* trigonal SnGe2SeTe2(11-20) surface (space group P3m1), 4.2 Å thick layer: DFT-PBE mean nearest-neighbour distance 2.734 angstrom, film thickness measured between the outermost atomic centers 2.169 angstrom, min. internuclear distance 2.601 angstrom
* zinc-blende BP(110) surface, 11.2 Å thick layer: DFT-PBEsol surface energy 2.21 J m-2
* InGaAl2Sb4 (space group Cm), (010) surface, 8.8 Å film: PBE+D3 (remark: doubtful: it includes the strain energy of another functional's geometry) surface energy 0.63 J m-2
* B31 NiSi(001) surface, 14.1 Å thick layer: PET-OMat-S (machine-learned potential) surface energy 1.81 J m-2
* laurionite-type HPbOBr(100) surface, 7.3 Å thick layer: DFT-PBEsol surface energy 0.32 J m-2
* CoNi3 (space group I4/mmm), neutral Ni vacancy (site 2 of 2), 32-atom cell: DFT-PBEsol electronic density of states near the Fermi level (within about 0.4 eV) 1.345 states/eV per atom, spin polarization ratio near the Fermi energy -65.91 %, M_tot per cell 28.05 μ_B, largest on-site spin moment 1.760 μ_B
* orthorhombic SnSi5(010) surface (space group Imm2), film thickness: 17.8 Å, termination: H: DFT (LDA) valence band maximum below the vacuum level 4.32 eV
* TlVO3 (space group Pbcm), (010) surface, 11.0 Å film: DFT-PBEsol mean nearest-neighbour distance 1.876 angstrom, film thickness measured between the outermost atomic centers 10.29 angstrom, min. internuclear distance 1.607 angstrom
* B3 ZnO(110) surface, 11.5 Å thick layer: PBE+D4 (remark: doubtful: it includes the strain energy of another functional's geometry) surface energy 1.14 J m-2
* monoclinic ordered Hf0.5Ti0.5S2(010) surface (space group Pc), 12.4 Å thick layer: DFT-PBE electron affinity (EA) 5.19 eV
* monoclinic In2GaAlP4(010) surface (space group Cm), 4.0 Å thick layer: DFT-r2SCAN valence band maximum below the vacuum level 5.83 eV
* InGa4Al2Sb7 (space group P1), Mg substituting for Al (site 2 of 2), 1 in 4: DFT-PBE a 4.421 angstrom, b lattice parameter 7.713 angstrom, c 13.41 angstrom, mean dopant–neighbour distance over the 4 closest atoms 2.795 angstrom, atomic volume change ΔΩ/Ω0 0.796 %
* trigonal ordered Ga0.5Al0.5N(11-20) surface (space group P3m1), 4.8 Å thick layer: DFT-PBE valence band maximum below the vacuum level 5.44 eV
* tetragonal CoNi3Al4 (space group P4/mmm), manganese on the cobalt site, 1 in every 4 substituted: DFT-PBEsol a 2.847 angstrom, c 11.51 angstrom, mean dopant–neighbour distance over the 8 closest atoms 2.445 angstrom, atomic volume change ΔΩ/Ω0 0.390 %
* fluorite CdF2 (space group Fm-3m): DFT-PBE calculated largest gap near EF 2.867 eV, calculated energy separation between the highest filled and lowest empty states 2.867 eV; vs experiment: band gap 7.8 eV (an indirect gap, at an unstated temperature)
* SbFeO3 (space group R3c), neutral Fe vacancy, 30-atom cell: DFT-PBEsol largest on-site spin moment 3.730 μ_B
* monoclinic ordered Cs0.75Rb1.25O (space group Cm): SevenNet-l3i5+D3(BJ) (machine-learned potential) Debye temperature ΘD from the average sound velocity 105.0 K
* WAlN2 (space group P3m1), (11-20) surface, 4.5 Å film: DFT-PBEsol mean nearest-neighbour distance 1.867 angstrom, film thickness measured between the outermost atomic centers 3.222 angstrom, min. internuclear distance 1.826 angstrom
* GaAl4As5 (space group Imm2): HSE06@PBE calculated electronic band gap 2.07 eV
* monoclinic ZrTa2C3 (space group C2/m): revPBE electronic density of states near the Fermi level (within about 0.4 eV) 0.289 states/eV per atom
* NaBiS2 (space group Fdd2), (100) surface, 9.9 Å film: DFT-PBEsol surface energy 0.57 J m-2
* monoclinic CdBiO2Br(010) surface (space group P21/m), 4.2 Å thick layer: DFT-HSE06 valence band maximum below the vacuum level 7.37 eV
* orthorhombic MoGeSi(100) surface (space group Pmn21), 6.7 Å thick layer: DFT (LDA) electronic density of states near the Fermi level (within about 0.2 eV) 0.359 states/eV per atom
* Ti3In, (0001) film, about 7 Å thick: DFT-PBEsol electron work function 4.27 eV